{"compound": "SrHgF₃", "space_group": "R3c, No. 161", "method": "DFT-r2SCAN", "volume [Å3/atom]": 18.8}
{"compound": "α-aluminum", "method": "DFT-r2SCAN", "volume [Å3/atom]": 15.8, "observed": "volume 16.60 Å³/atom (diffraction)"}
{"compound": "CsNaH₂O₂", "space_group": "Pm, No. 6", "method": "SevenNet-l3i5+D3(BJ) (machine-learned potential)", "volume [Å3/atom]": 18.0}
{"compound": "Pb₂GaVO₆", "space_group": "P4/mmm, No. 123", "method": "DFT-PBE", "volume [Å3/atom]": 12.1}